| Crystal | Symmetry | Case | Method | Remark | Result | measured |
|---|---|---|---|---|---|---|
| CoCdB2 | Amm2 | - | PET-MAD-S 1.6 (machine-learned potential) | - | volume 10.8 Å3/atom | - |
| Ga2AlSb3 (gallium aluminum antimonide) | #119 | - | PBEsol | - | polycrystalline shear modulus in the Voigt-Reuss-Hill approximation 30.39 GPa; polycrystalline Young's modulus (Hill) 76.44 GPa; elastic constant C11 98.11 GPa; elastic constant C12 20.88 GPa; elastic constant C13 38.35 GPa | - |
| Cs2AuBiBr6 (cesium gold bismuth bromide) | #123 | pressure: 4 GPa | PBE | doubtful | density of states N(E) averaged over approximately E_F ± 0.2 eV 0.149 states/eV per atom | - |
| intermetallic NiIn2 | #139 | - | PBEsol | - | E_form 0.00 eV/atom | - |
| intermetallic TiMoHf2 | #225 | - | revPBE | - | net spin moment 0.00 μ_B/atom | - |
| Ba2PbSnO6 | P4/mmm | - | PBE | doubtful | density of states N(E) averaged over approximately E_F ± 0.2 eV 0.086 states/eV per atom | - |
| Cs3AgO (cesium silver oxide) | #194 | (10-10) biaxial strain, ε = -1% | LDA | doubtful | electron effective mass 0.54 m_0 | - |
| ordered AlP0.4As0.4Sb0.2 | #44 | - | r2SCAN | - | lowest zone-centre optic mode frequency (negative when imaginary) 66.13 1/cm | - |
| rhombohedral BiAlO3 | - | (0001) biaxial strain, ε = +1% | MACE-MPA-0 (machine-learned potential) | - | volume 11.8 Å3/atom | - |
| SrFe2As2 (strontium iron arsenide) | #139 | - | PBE | doubtful | density of states N(E) averaged over approximately E_F ± 0.2 eV 0.620 states/eV per atom; intraband plasma frequency ω_p (isotropic average) 2.753 eV; Drude plasma frequency for light polarized in the basal plane 2.844 eV; unscreened plasma frequency along c 2.561 eV; ⟨ρλ⟩ (orientational average) 21.37 10⁻¹⁶ Ω m²; in-plane ρλ product 20.67 10⁻¹⁶ Ω m² | plasma energy = 1.72 eV (in the basal plane, optical reflectivity), plasma energy = 2.16 eV (single crystal, in the basal plane, 300 K, ellipsometry) |
| Sc2Ni2N3Br3 | #187 | - | PBE | - | E_form -0.32 eV/atom | - |
| AlB7P8 | #25 | - | PBE+D3(BJ) | - | volume 16.0 Å3/atom | - |
| strontianite (SrCO3) | #62 | - | PBEsol | - | electron effective mass 1.01 m_0 | - |
| BaMnSb2 (barium manganese antimonide) | #139 | uniaxially strained by -0.75% along [001] | PBEsol | - | net spin moment 0.00 μ_B/atom | - |
| SiGe | P21/m | +2% biaxial strain in the (001) plane, other dimensions held | PBEsol | - | electron effective mass 0.14 m_0 | - |
| Cu2MnFeO4 (copper manganese iron oxide) | #15 | - | PBE+U | - | volume 10.8 Å3/atom | - |